DFT results

Li2LaYSe4 (space group No. 10) by LDA (VWN) (remark: doubtful) -> electron effective mass m* 0.47 m_e
MgZn3S2Te2 (space group No. 5), +1.6% strain along [100], no Poisson relaxation by GW (G0W0@r2SCAN) -> calculated electronic band gap 2.91 eV
FePd (space group Fddd) by BEEF-vdW -> calculated electronic band gap 0.00 eV
wurtzite CdTe (space group P63mc), -0.5% uniaxial strain along [0001] by CHGNet 0.3.0 (machine-learned potential) -> lowest q = 0 optical phonon frequency ν_opt (minus sign if imaginary) 16.77 1/cm
Zr2HfN3 (space group No. 71) by HISS -> cell volume per atom 11.7 Å³ per atom
2H-VSe2 by BEEF-vdW -> cell volume per atom 22.4 Å³ per atom
SnGe3Si6 (space group R3m), +1.2% biaxial strain in the (0001) plane by MACE-MPA-0 (machine-learned potential) -> strain energy 2.983 meV/atom, mean biaxial stress (tension positive) 1.731 GPa
Cs2AlH5 (space group No. 123) by hybrid DFT (HSE06) -> cell volume per atom 19.8 Å³ per atom
TaZrMo4 (space group No. 216) by DFT (PBEsol) -> VRH Poisson's ratio 0.372, polycrystalline P-wave velocity 5.431 km/s, polycrystalline shear wave velocity 2.449 km/s, Θ_D (elastic) 318.5 K
Li2SrGeSe2S2 (space group No. 42) by AM05 -> electron effective mass m* 0.41 m_e
L21 TiCu2Al by PET-OMAD-S (machine-learned potential) -> cell volume per atom 13.2 Å³ per atom [lab value: volume 13.66 Å³/atom (diffraction)]
Ta2O5 (space group C2/m), -1% biaxial strain in the (100) plane by DFT (PBEsol) -> calculated electronic band gap 3.24 eV [lab value: unstrained Ta2O5 (phase not stated): band gap 4.0 eV (approximate)]